Calculated properties

C, sheet, -1% uniaxial strain in its plane, at right angles to a shortest lattice vector by PET-MAD-S 1.6 (machine-learned potential) → lowest zone-centre optic mode frequency (negative when imaginary) 808.9 cm^-1
ordered Zr₀.₁₂₅Ti₀.₈₇₅Si (Pmmm), uniaxial strain ε = -1% along [100] by MACE-MPA-0 (machine-learned potential) → V/N 15 Å^3/atom
B2 CdSr by PBE+SOC → N(E) within ~0.2 eV of EF 0.735 states/eV per atom, average electron speed at the Fermi level 5.507 10⁵ m/s
Al₂Ga₂Sr (Imm2) by DFT-r2SCAN (remark: doubtful: it includes the strain energy of another functional's geometry) → heat of formation -0.4 eV per atom
YbZnS2 (R-3m) by MACE-MPA-0 (machine-learned potential) → heat of formation -1.3 eV per atom
CdSe (Fm-3m) by DFT-PBEsol (remark: without LO-TO splitting) → highest-frequency Γ mode without LO–TO splitting 100 cm^-1; vs expt.: CdSe (phase not stated): zone-centre TO phonon = 171 cm⁻¹ (77 K, A1, Raman scattering)
calcite lutetium borate (R-3c), (0001)-plane biaxial strain: +2%, cell clamped out of plane by DFT-PBEsol → mh* (harmonic average over directions) 1.324 m_e, E(ε) − E(0) 10.53 meV atom⁻¹, average in-plane stress (tensile positive) 7.742 GPa
AgHg₂F₃ (P-3m1) by DFT-PBEsol → V/N 15 Å^3/atom
MoNbN₂ (Pmm2) by DFT-PBE (remark: without LO-TO splitting) → highest-frequency Γ mode without LO–TO splitting 586 cm^-1
zinc-blende CdS (F-43m), -1.5% uniaxial strain along [001] by DFT-PBEsol → V/N 25 Å^3/atom; vs expt.: unstrained CdS (F-43m): volume = 24.81 Å³/atom (diffraction)
ordered EuSe₀.₅Te₀.₅ (R-3m), biaxially strained by -0.8% in the (0001) plane by DFT-PBE → cell parameter a 4.415 Å, c lattice constant 22.06 Å, theoretical density 6.830 g cm⁻³, mean distance to the closest neighbouring atom 3.108 Å, minimum distance from Te to its nearest neighbors 3.218 Å, longest Te–X distance (X = first-shell neighbor) 3.218 Å
LaOBiS2 (P4/nmm) by vdW-DF-cx → V/N 23 Å^3/atom
AgLiP₂Se₆ (C2) by DFT-PBEsol → theoretical density 4.809 g cm⁻³, mean distance to the closest neighbouring atom 2.317 Å, cell parameter a 11.22 Å, lattice constant b 7.127 Å, c lattice constant 6.637 Å, lattice angle β of the conventional cell 122.2 °
BP (Fmm2), on the lattice of BAs by DFT-r2SCAN → calculated minimum direct band gap 1.208 eV; vs expt.: BP (F-43m): smallest direct gap = 4.25 eV (film, photo- and electroreflectance)
Zn₄Ni₃Cu (I4/mmm), biaxially strained by +1.6% in the (001) plane by DFT-r2SCAN → V/N 12 Å^3/atom
ordered HfRuAs₀.₅P₀.₅ (P-6) by DFT-PBEsol → heat of formation -1.0 eV per atom